Computed values

| Crystal | Symmetry | Case | Method | Result | measured |
|---|---|---|---|---|---|
| Cu4SnSiS6 | Cm | -3.6% biaxial strain in the (001) plane | DFT (PBEsol) | calculated Eg^dir 0.287 eV | unstrained Cu2Sn0.5Si0.5S3 (alloy, Cc): band gap = 1.4 eV |
| AcRbSe2 | P6_3/mmc | - | hybrid DFT (HSE06) | calculated Eg^dir 3.578 eV | - |
| BiTa2Li3O9 | P-3m1 | - | DFT (r2SCAN) | calculated Eg^dir 2.711 eV | - |
| titanite-type CaGe2O5 | C2/c | - | RS-DDH | calculated Eg^dir 5.681 eV | - |
| GaCu2LuS4 | I-4 | - | hybrid DFT (HSE06) | calculated Eg^dir 2.642 eV | - |
| Mg3ZnO4 | Pmmm | at 4 GPa | r²SCAN+rVV10 | calculated Eg^dir 4.496 eV | - |
| Zn2MgSeTe2 | Imm2 | - | hybrid DFT (HSE06) | calculated Eg^dir 2.538 eV | - |
| AlB2N3 | Imm2 | -1.5% uniaxial strain along [010] | HSEsol | calculated Eg^dir 4.753 eV | - |
| ZnSrNBr | R-3m | - | hybrid DFT (HSE06) | calculated Eg^dir 2.464 eV | - |
| AgSrP | P6_3/mmc | at the lattice parameters of BaAgP | DFT (r2SCAN) | calculated Eg^dir 0.146 eV | - |
| Ge5Si3 | R3m | - | HSEsol | calculated Eg^dir 1.354 eV | - |
| Zn4HgSSe4 | R3m | under biaxial strain of +1% in the (10-10) plane, other dimensions fixed | hybrid DFT (HSE06) | calculated Eg^dir 1.101 eV; strain energy Es 2.105 meV per atom; average in-plane stress (tensile positive) 1.391 GPa | - |